Simulation summary

orthorhombic PtMn3B2 (platinum manganese boride) (space group Fmm2, No. 42) | r²SCAN-L | net spin moment 1.37 Bohr magnetons per atom
orthorhombic ordered Sr0.5Ca0.5IrFeSi2 (space group C222, No. 21) | r²SCAN+rVV10 | volume 16.4 A^3/atom
orthorhombic MnAlF5 (manganese aluminum fluoride) (space group Immm, No. 71), +2.4% biaxial strain in the (100) plane | DD-r²SCANH | calculated VBM–CBM gap 9.73 eV
orthorhombic Eu2Bi3 intermetallic (space group Immm, No. 71) | PET-OMat-S (machine-learned potential) | volume 34.4 A^3/atom
tetragonal CoSi2 (cobalt silicide) (space group I4/mcm, No. 140) | PET-OMat-S (machine-learned potential) (remark: without LO-TO splitting) | top zone-centre optical mode 403 cm-1
tetragonal ordered IrIn0.5Ga0.5 (space group P4/mmm, No. 123) | DFT-r2SCAN | calculated VBM–CBM gap 0.00 eV
cubic V6PdSi (vanadium palladium silicide) (space group Pm-3, No. 200) | DFT-PBEsol | volume 13.0 A^3/atom
orthorhombic Al2 B2 Ga1 N5 (space group Imm2, No. 44), at 8 GPa | PET-OMAD-S (machine-learned potential) | volume 8.4 A^3/atom
antiperovskite Sr3PbO, +1% biaxial strain in the (110) plane | AM05 (remark: without LO-TO splitting) | top zone-centre optical mode 244 cm-1
orthorhombic CdP2 | PET-OMat-S (machine-learned potential) | softest optical mode frequency at q = 0 (negative if unstable) 56.63 cm-1
GaN (gallium nitride), +3% biaxial strain in the (10-10) plane, other dimensions held | PET-MAD-S 1.6 (machine-learned potential) (remark: without LO-TO splitting) | top zone-centre optical mode 620 cm-1; vs lab value: unstrained GaN (P63mc): highest zone-centre phonon = 692 cm⁻¹ (300 K, inelastic x-ray scattering)
tetragonal SrGa2S4 (strontium gallium sulfide) (space group I422, No. 97) | RS-DDH | calculated VBM–CBM gap 4.29 eV; vs lab value: SrGa2S4 (orthorhombic, Fddd): band gap = 4.4 eV
orthorhombic Zr2AlN3 (zirconium aluminum nitride) (space group Immm, No. 71) | MACE-MPA-0 (machine-learned potential) | softest optical mode frequency at q = 0 (negative if unstable) 44.39 cm-1
ZnTiPt6 (space group P4/mmm) | DFT-HSE06 | bulk modulus 247 GPa
rhombohedral Ir4Cu3 intermetallic (space group R3, No. 146), at 5 GPa | DFT-PBEsol | density of states within about 0.2 eV of the Fermi energy 0.942 states/eV per atom
orthorhombic Hf3PbO8 (hafnium lead oxide) (space group Immm, No. 71), -2% biaxial strain in the (001) plane | DFT-HSE06 | calculated VBM–CBM gap 3.34 eV